First-principles data

| compound | symmetry | case | theory | remark | result | measured |
|---|---|---|---|---|---|---|
| wurtzite CdO | P6₃mc | +2% equibiaxial strain in (11-20) | LDA (VWN) | - | computed Eg 0.00 eV | unstrained CdO (phase not stated): band gap = 0.84 eV (low-temperature data where available) |
| ordered AlP₀.₆As₀.₄ | I-4m2 | -2.25% equibiaxial strain in (110) | DFT-PBEsol | - | lowest optical phonon frequency at Γ (imaginary shown as negative) 77.17 cm-1 | - |
| β-Cu₂O₇P₂ | C2/m | -1% equibiaxial strain in (100) | DFT-PBEsol | not the ground state | density of states within about 0.4 eV of the Fermi energy 0.176 states/eV per atom; spin polarisation in the vicinity of the Fermi level -18.88 %; maximum site-projected spin moment 0.604 μB; strain energy 1.551 meV/atom; average in-plane normal stress (+ tensile, − compressive) -1.901 GPa | - |
| Co₂Ni₂RuSi₁₀ | R3m | [1-100] axis strained uniaxially by -3% | DFT-PBEsol | - | mean lateral strain ε_lat 1.060 % | - |
| Fe2Sb | P4/nmm | - | SevenNet-0 (machine-learned potential) | doubtful: it relaxed to a cell whose proportions differ from the given one's by over 8% | E_form -0.05 eV atom⁻¹ | - |
| 2H-PbI2 | P-3m1 | -2.4% biaxial strain in the (0001) plane | GW (G0W0@PBE) | - | computed Eg 3.04 eV | unstrained PbI2 (P-3m1): band gap = 2.6 eV (300 K) |
| Hg₃La | Pm-3m | - | DFT-PBEsol | - | E_form -0.43 eV atom⁻¹ | - |
| SnSi3C4 | P-43m | +0.5% uniaxial strain along [111] | PET-MAD-S 1.6 (machine-learned potential) | - | strain energy 0.394 meV/atom; uniaxial stress σ (positive in tension) 2.200 GPa | - |
| N₂SnTi₄Zn | P-6m2 | - | DFT-PBE | doubtful: it includes the strain energy of another functional's geometry | E_form -1.02 eV atom⁻¹ | - |
| ferroelectric NNaO₂ | - | - | DFT-PBE | - | lattice parameter along the a axis 3.642 angstrom; lattice constant b 5.475 angstrom; unit-cell parameter c 5.609 angstrom; calculated density 2.048 g/cm³; mean nearest-neighbour distance 1.584 angstrom; min. N–1NN distance 1.273 angstrom | a = 3.665, b = 5.358, c = 5.67 Å (diffraction, on the paper's own axes), density = 2.144 g/cm³ (293 K) |
| ordered Zn₀.₅Hg₀.₅Se₀.₇₅Te₀.₂₅ | Pm | [100] axis strained uniaxially by -1.2% | Stillinger-Weber (force field) | - | strain energy 0.845 meV/atom; uniaxial stress σ (positive in tension) -0.846 GPa | - |
| Sc2GeSiO7 | Cm | - | PET-OMat-S (machine-learned potential) | - | average volume per atom 12.3 Å³ per atom | - |
| Al₆Pt₆W | Cm | -1% equibiaxial strain in (001) | PET-OMat-S (machine-learned potential) | - | strain energy 1.982 meV/atom; average in-plane normal stress (+ tensile, − compressive) -1.902 GPa | - |
| EuN₂Si | P3m1 | - | SCAN | - | average volume per atom 13.5 Å³ per atom | - |
| HfTiGe2O8 | I-4m2 | - | optB88-vdW | doubtful: it includes the strain energy of another functional's geometry | E_form -2.65 eV atom⁻¹ | - |
| TiPdTe4 | P-3m1 | - | rev-vdW-DF2 | - | c-axis resistivity–mean free path product 60.98 10⁻¹⁶ Ω m² | - |
| Ba₂BiNbO₆ | P4/mmm | - | MS2 | - | density of states within about 0.2 eV of the Fermi energy 0.123 states/eV per atom | - |
| ZrMoN2 | R-3m | +4.5% uniaxial strain along [1-100] | DFT-PBE | - | unit-cell parameter c 14.79 angstrom; calculated density 7.978 g/cm³; mean nearest-neighbour distance 2.224 angstrom; min. Zr–1NN distance 2.237 angstrom; largest Zr–ligand distance in the first coordination shell 2.280 angstrom; mean lateral strain ε_lat -1.737 % | - |
| EuGeN₂ | P3m1 | +1% equibiaxial strain in (0001) | DFT-PBEsol | - | lattice parameter along the a axis 3.508 angstrom; unit-cell parameter c 5.820 angstrom; calculated density 6.764 g/cm³; mean nearest-neighbour distance 1.993 angstrom; min. Eu–1NN distance 2.257 angstrom; largest Eu–ligand distance in the first coordination shell 2.479 angstrom | - |
| HfN₈VZr₆ | P2/m | - | DFT-PBEsol | - | average nearest-neighbor distance at the 6-coordinate V site 2.193 angstrom | - |
| CuIn5Se8 | P-42m | - | DFT-PBEsol | - | lattice parameter along the a axis 5.752 angstrom; unit-cell parameter c 11.43 angstrom; calculated density 5.574 g/cm³; mean nearest-neighbour distance 2.526 angstrom; min. Cu–1NN distance 2.415 angstrom; largest Cu–ligand distance in the first coordination shell 2.415 angstrom | - |
| MnP-type PtSi | - | [100] axis strained uniaxially by +3% | DFT-r2SCAN | - | density of states within about 0.2 eV of the Fermi energy 0.252 states/eV per atom | - |
| FeMo | Pm-3m | - | revPBE | - | net spin moment 1.02 μ_B/atom | - |
| Th₂Zn | I4/mcm | - | DFT-r2SCAN | - | density of states within about 0.2 eV of the Fermi energy 1.012 states/eV per atom | - |